Computed values

MACE-MPA-0 (machine-learned potential) gives yttrium titanium gold germanide (YTiAu2Ge2) (No. 156) a bulk modulus B of 92 GPa.

rVV10 predicts that SnPbGe2Te6 (P312) (remark: without LO-TO splitting) has a top zone-centre optical mode of 244 cm^-1.

SG4 gives intermetallic Ti3MoRu2 (No. 123) a theoretical bandgap energy of 0.00 eV.

HSE06 predicts that intermetallic TaMo8 (No. 139) has a mean density of states in a window of roughly ±0.2 eV centred on EF of 0.392 states/eV per atom.

PBEsol+DMFT predicts that intermetallic Co3AlGa2 (No. 164) has a largest local d moment surviving at long times in the paramagnet of 0.190 μB, a largest instantaneous d-electron local moment of 1.357 μB and a mass enhancement factor of 1.454.

r2SCAN gives intermetallic W2Re (No. 65) (remark: without LO-TO splitting) a top zone-centre optical mode of 208 cm^-1.

r2SCAN gives molybdenum carbide (Mo3C2) (No. 167) an enthalpy of formation of -0.11 eV atom⁻¹. Experimentally, Mo3C2 (phase not stated) has a formation enthalpy of -64 kJ/mol, or -0.133 eV/atom.

PBEsol gives intermetallic Ir2NiAu2 (No. 166) a stiffness matrix element C33 of 367.5 GPa, a stiffness matrix element C44 of 78.08 GPa, a highest spin magnetic moment among all atomic sites of 0.084 μB, a Poisson's ratio νH in the Hill approximation of 0.330, a longitudinal wave velocity of the polycrystalline aggregate of 4.427 km/s and a speed of sound (shear waves, polycrystal) of 2.228 km/s.

MACE-MPA-0 (machine-learned potential) predicts that Pb4SeS2Te (No. 65) has a ΘD (elastic) of 181.6 K.

PBEsol predicts that MgAg2GeS4 (No. 111) (remark: doubtful) has a c-axis phonon thermal conductivity κph at T = 300 K of 1.043 W/(m K).

r2SCAN predicts that K2MgZn2Se4 (C2/m) has a highest zone-center phonon frequency of the computed cell of 279.5 cm^-1.

AM05 gives lutetium zirconium indium oxide (Lu2ZrInO) (No. 123) (on the lattice of Y2ZrInO) a theoretical bandgap energy of 0.00 eV.

r2SCAN gives cadmium antimonide (CdSb2) (No. 98) a theoretical minimum direct energy gap of 0.492 eV.

r2SCAN predicts that GaAl2P3 (P3m1) (at 8 GPa) has a theoretical minimum direct energy gap of 2.910 eV.

PBEsol+DMFT gives Ti2Cr2CN (No. 74) a largest local d moment surviving at long times in the paramagnet of 0.254 μB, a largest instantaneous d-electron local moment of 1.961 μB and a mass enhancement factor of 1.262.

SOGGA11 gives francium yttrium indium iodide (Fr2YInI6) (No. 225) a theoretical minimum direct energy gap of 3.616 eV.

LDA predicts that intermetallic Ti2TaMo3 (No. 65) has a theoretical bandgap energy of 0.00 eV.

HSE06 gives barium platinum gold arsenide (Ba3Pt2AuAs3) (No. 155) a mean density of states in a window of roughly ±0.4 eV centred on EF of 0.272 states/eV per atom, a modulus of rigidity (Hill average) of 29.04 GPa, a VRH Young's modulus of 76.05 GPa, a highest zone-center phonon frequency of the computed cell of 208.2 cm^-1, a Poisson's ratio νH in the Hill approximation of 0.310 and a longitudinal wave velocity of the polycrystalline aggregate of 3.517 km/s.

r2SCAN+D3(BJ)-ATM gives Al4SiC4 (P63mc) (+1.5% uniaxial strain along [11-20]) a volume per atom of 11.2 A^3/atom. When unstrained Al4SiC4 (P63mc) is measured, the volume is 11.20 Å³/atom (298 K, diffraction).

PBEsol gives yttrium niobate (No. 36) a ΘD (elastic) of 499.5 K.

MS0 gives lead hafnium zirconium oxide (Pb2HfZrO6) (No. 1) a directionally averaged hole effective mass (harmonic mean) of 0.730 m_e.

PET-MAD-S 1.6 (machine-learned potential) predicts that MgInGaTe2S2 (No. 1) has a modulus of rigidity (Hill average) of 18.27 GPa, a VRH Young's modulus of 46.29 GPa, a Poisson's ratio νH in the Hill approximation of 0.267, a longitudinal wave velocity of the polycrystalline aggregate of 3.628 km/s, a speed of sound (shear waves, polycrystal) of 2.045 km/s and a ΘD (elastic) of 221.3 K.

HSE06 predicts that intermetallic NbMo2 (No. 63) (at 4 GPa) (remark: without LO-TO splitting) has a top zone-centre optical mode of 278 cm^-1.

optB86b-vdW gives intermetallic V8MoWAl2 (No. 139) (remark: doubtful: it includes the strain energy of another functional's geometry) a ΔE_mix vs. P4/mmm V4MoAl and P4/mmm V4WAl of 0.846 meV per atom.

MEAM (force field) gives intermetallic CoNi5 (No. 123) (+0.8% uniaxial strain along [110]) a volume per atom of 11.0 A^3/atom.

r2SCAN+SOC predicts that Cs2GeF4Br2 (No. 139) has a directionally averaged hole effective mass (harmonic mean) of 3.169 m_e.

r2SCAN predicts that Ga3Al2N2As3 (I-4m2) (on the lattice of Ga3Al2N2P3) has a theoretical bandgap energy of 0.00 eV.

PBEsol gives Al3BAs4 (No. 25) (on the lattice of Al3BP4) a theoretical bandgap energy of 0.43 eV.

LDA gives HfW3S6Te2 (P3m1) (remark: doubtful: it includes the strain energy of another functional's geometry) an enthalpy of formation of -0.85 eV atom⁻¹.

AM05 predicts that intermetallic Ta3W2 (No. 139) has a mean density of states in a window of roughly ±0.2 eV centred on EF of 0.876 states/eV per atom.

PET-MAD-S 1.6 (machine-learned potential) gives Mg3Ca (P63/mmc) a volume per atom of 26.9 A^3/atom.

mBJ predicts that PtS6F2 (No. 12) (on the lattice of NiS6F2) has a theoretical minimum direct energy gap of 2.441 eV.